Simulation summary

trigonal CsNaCd₂Sb₂ [#164] by SevenNet-l3i5 (machine-learned potential) => elastic constant C44 7.97 GPa, Poisson's ratio (Hill average) 0.281, longitudinal speed of sound in a polycrystal 2.441 km/s, transverse speed of sound in a polycrystal 1.348 km/s, elastic Debye temperature 138.2 K
CaAl2Si2-type BaCd₂As₂, at 0.5 GPa by HSE06 => theoretical band gap 0.98 eV [experiment: BaCd2As2 (CaAl2Si2-type trigonal, P-3m1) at ambient pressure: band gap = 0.4 eV (ceramic, four-probe electrical resistivity versus temperature)]
hexagonal CaO (calcia) [#194] by LDA => volume 13.1 Å³ per atom [experiment: CaO (Fm-3m): volume = 13.95 Å³/atom (298 K, diffraction)]
monoclinic Sr₂LuAsO₆ [#12] by r2SCAN (remark: without LO-TO splitting) => highest zone-center phonon frequency 794 cm⁻¹
C4O6 [P21/c], at 2 GPa by SOGGA => theoretical smallest direct gap 3.722 eV
Cd5S2Se3 [R3m] by LDA => formation energy -0.58 eV per atom
monoclinic CsAgCdO₂ [#12] by HSE06 => mean distance from the Ag site to its 4 nearest neighbours 2.626 Å
Y2C electride [R-3m], +1.6% biaxial strain in the (0001) plane, other dimensions held by HSE06 => lowest optical phonon at the zone centre (negative if imaginary) 123.5 cm⁻¹